Simulation summary

Si; r²SCAN; volume: 20.1 Å³ per atom; vs experiment: volume 20.02 Å³/atom (300 K, diffraction)
ZrGeSi2O8 (C2/m, no. 12), biaxially strained by +1.6% in the (001) plane; GGA-PBE; hole mass (harmonic mean over directions): 1.575 m_e
Ti3Ag (Pm-3m), +2% biaxial strain in the (001) plane; PET-OMat-S (machine-learned potential); energy relative to the unstrained cell: 3.760 meV/atom; mean in-plane stress, positive in tension: 1.747 GPa
TiNbO4 (Cmmm, no. 65), +4.5% [001]/[010] shear strain; GGA-PBEsol; mean distance to the nearest neighbour: 1.984 Å; shortest distance from Ti to its first shell of neighbours: 1.971 Å; longest distance from Ti to its first shell of neighbours: 1.992 Å
high quartz (SiO2), pressurized to 2.5 GPa; PET-MAD-S 1.6 (machine-learned potential); volume: 13.4 Å³ per atom; vs experiment: SiO2 (P6222) at ambient pressure: volume 13.23 Å³/atom (diffraction)
MoRh3 (Pm-3m, no. 221); MACE-MPA-0 (machine-learned potential); longitudinal speed of sound in a polycrystal: 6.656 km/s; transverse speed of sound in a polycrystal: 3.784 km/s; elastic Debye temperature: 514.8 K
Sn2CGe (R3m, no. 160), biaxially strained by +2.25% in the (0001) plane; r²SCAN; calculated band gap: 0.00 eV
MnCuCd2 (P4/mmm); MACE-MPA-0 (machine-learned potential); shear modulus (Hill average): 31.39 GPa; Young's modulus (Hill average): 83.36 GPa; elastic constant C11: 105.7 GPa; elastic constant C12: 56.56 GPa; elastic constant C13: 76.08 GPa; elastic constant C33: 102.4 GPa
HfWO5 (C2/m, no. 12), Cm-ordered, unlike-pair fraction 71%; GGA-PBEsol; formation energy: -2.74 eV per atom
InGa2B2P5 (I-4m2); PBE0; calculated band gap: 1.89 eV
CrNbCSi (R3m, no. 160); MACE-MPA-0 (machine-learned potential); lowest optical phonon at the zone centre (negative if imaginary): 158.1 cm⁻¹
trigonal Te (P3121), -1% biaxial strain in the (10-10) plane; HSE; calculated band gap: 0.38 eV; vs experiment: unstrained Te (P3121): band gap 0.34 eV (crystalline Te)
Al6Te3SeS2, atomically thin sheet; r²SCAN; mean distance to the nearest neighbour: 2.452 Å; height between the outermost atoms: 5.384 Å; lattice constant a: 3.875 Å; lattice constant b: 19.94 Å; mean distance from the Al site to its 4 nearest neighbours: 2.534 Å
B2 LuHg; r²SCAN (remark: without LO-TO splitting); highest zone-center phonon: 56 cm⁻¹
Sc4InYN6 (Cm, no. 8); PET-OMAD-S (machine-learned potential); lowest optical phonon at the zone centre (negative if imaginary): 118.7 cm⁻¹
Cd2AsCl, atomically thin sheet; PET-OMat-S (machine-learned potential) (remark: without LO-TO splitting); highest zone-center phonon: 210 cm⁻¹